- Co3Ir5Ru4 (P3m1, trigonal): PBEsol+DMFT largest paramagnetic-state d-shell local moment at long times 0.645 μ_B, largest equal-time local magnetic moment of any d shell 1.628 μ_B
- LaScNi2Ga2 (P-3m1), (10-10) surface, 3.7 Å film: SOGGA (remark: doubtful: it includes the strain energy of another functional's geometry) γ_surf 1.79 J/m2
- Ga6TeSe5 (P3m1), Fe substituting for Ga (site 1 of 6), 1 in 18: TM (remark: doubtful: the moment doesn't fit the electron count, so bands are partly filled on this k-mesh) cell spin magnetic moment 4.633 μ_B, maximum local spin moment 3.427 μ_B
- BiO2 (Pnna, orthorhombic), bismuth-site germanium (Ge_{Bi}) (site 1 of 2), substitution level 1/16: r2SCAN calculated maximum gap around the Fermi energy 1.325 eV, calculated electronic gap between occupied and empty levels 0.000 eV; vs observed: undoped BiO2 (C2/c): optical gap = 2.0 eV (at an unstated temperature)